Simulation summary

Task: estimate the DFT (PBE) result for Pd3Co2Au4Sb3 (P3m1).
Answer: total magnetic moment per atom 0.3 Bohr magnetons per atom

Q: What does DFT (r2SCAN) give for Cr3Cd2O8 (P-1)?
A: The total magnetic moment per atom is 0.0 Bohr magnetons per atom.

Experiment gives Ni (Fm-3m) a saturation moment per atom of 0.6 μB (fcc).
Task: estimate the DFT (PBEsol) result for Ni.
Answer: total magnetic moment per atom 0.6 Bohr magnetons per atom

Q: What does DFT (LDA) give for Pt5Pd4Fe2Mn (Pmm2)?
A: The total magnetic moment per atom is 1.1 Bohr magnetons per atom.

Task: estimate the PBE+U result for NiAgNa2F6 (P21/c).
Answer: total magnetic moment per atom 0.1 Bohr magnetons per atom

Task: estimate the rev-vdW-DF2 result for RePdS2Se2 (P3m1).
Answer: total magnetic moment per atom 0.1 Bohr magnetons per atom

Task: estimate the PBE+U result for Cr2CuF7 (C2/c).
Answer: total magnetic moment per atom 0.0 Bohr magnetons per atom

Q: What does rSCAN give for SrFe2P4O14 (P-1) (remark: not the ground state)?
A: The total magnetic moment per atom is 0.5 Bohr magnetons per atom.

In experiments on Co3Y (R-3m), the net moment is 0.45 μB/atom (by vibrating-sample magnetometry, on a powder).
Task: estimate the DFT (PBEsol) result for Co3Y (R-3m) (-2.4% isotropic strain within the (0001) plane).
Answer: total magnetic moment per atom 0.8 Bohr magnetons per atom

Task: estimate the DFT (PBEsol) result for NbCo2Mo (P4mm) (on the lattice of NbW2Mo).
Answer: total magnetic moment per atom 0.1 Bohr magnetons per atom

Task: estimate the DFT (r2SCAN) result for V4Ba5LiO15 (P1).
Answer: total magnetic moment per atom 0.0 Bohr magnetons per atom

Q: What does DFT (PBEsol) give for TiCo6Ge3Si3 (P3m1)?
A: The total magnetic moment per atom is 0.0 Bohr magnetons per atom.

Q: What does DFT (PBEsol) give for KFeSe2 (C2/c) (-1% biaxial strain in the (001) plane)?
A: The total magnetic moment per atom is 0.0 Bohr magnetons per atom.

In experiments on Co4YB (P6/mmm), the saturation moment per atom is 0.45 μB (4.2 K, magnetization isotherms up to 9 T).
Task: estimate the DFT (PBE) result for Co4YB (P6/mmm).
Answer: total magnetic moment per atom 0.6 Bohr magnetons per atom

Q: What does WC give for In2EuSi2 (P4mm)?
A: The total magnetic moment per atom is 1.4 Bohr magnetons per atom.

Q: What does DFT (PBEsol) give for CrNbN2 (P-6m2) (remark: not the ground state)?
A: The total magnetic moment per atom is 0.3 Bohr magnetons per atom.

Task: estimate the WC result for NiO (P42/mnm) (with the lattice vectors of ZnO).
Answer: total magnetic moment per atom 1.0 Bohr magnetons per atom

Task: estimate the DFT (LDA) result for Nb2TaCrN4 (R-3m) (with the lattice vectors of TiTaNb2N4).
Answer: total magnetic moment per atom 0.3 Bohr magnetons per atom

Task: estimate the PBE+U result for FeTlSiO4 (P213).
Answer: total magnetic moment per atom 0.0 Bohr magnetons per atom

Q: What does DFT (PBEsol) give for FeVC (P3m1) (uniaxial strain ∥ [0001]: +1.6%) (remark: doubtful)?
A: The total magnetic moment per atom is 0.4 Bohr magnetons per atom.

Task: estimate the DFT (r2SCAN) result for MnTe2 (Pa-3).
Answer: total magnetic moment per atom 1.1 Bohr magnetons per atom

Q: What does DFT (PBEsol) give for Cr2AlCuSe6 (R3)?
A: The total magnetic moment per atom is 0.5 Bohr magnetons per atom.

Q: What does DFT (PBE) give for MnTiSr2O6 (P4/mmm) ([110]–[001] shear strain: +3%) (remark: not the ground state)?
A: The total magnetic moment per atom is 0.3 Bohr magnetons per atom.

Task: estimate the DFT (PBEsol) result for HfMnLa2O6 (P4/mmm) (P = 6 GPa).
Answer: total magnetic moment per atom 0.3 Bohr magnetons per atom

Task: estimate the LDA+U result for Cr2CaO4 (Fd-3m) (ferromagnetic (001) sheets with alternating magnetization).
Answer: total magnetic moment per atom 0.0 Bohr magnetons per atom

Q: What does DFT (PBEsol) give for a sheet of VSe2 (+2.4% biaxial strain in its plane) (remark: not the ground state; doubtful)?
A: The total magnetic moment per atom is 0.2 Bohr magnetons per atom.

Q: What does DFT (PBE) give for FeCoGa2 (P4/mmm) (-2.4% uniaxial strain along [110])?
A: The total magnetic moment per atom is 0.1 Bohr magnetons per atom.

Q: What does DFT (PBE) give for Ni5PdFeMn (Amm2) (-1.5% isotropic strain within the (001) plane)?
A: The total magnetic moment per atom is 1.2 Bohr magnetons per atom.

Task: estimate the DFT (PBE) result for Mn2BaSb2 (I4/mmm) (uniaxial strain ∥ [110]: +1.2%) (remark: not the ground state).
Answer: total magnetic moment per atom 1.5 Bohr magnetons per atom

Task: estimate the vdW-DF-cx result for CoPd2Ni3 (Amm2) (-2.4% biaxial strain in the (001) plane).
Answer: total magnetic moment per atom 0.7 Bohr magnetons per atom

Task: estimate the DFT (r2SCAN) result for VMnO2S2 (Pm) (P = 8 GPa).
Answer: total magnetic moment per atom 0.7 Bohr magnetons per atom

Q: What does DFT (PBE) give for Mo2FeB2 (P4/mbm) (+2% uniaxial strain along [100])?
A: The total magnetic moment per atom is 0.4 Bohr magnetons per atom.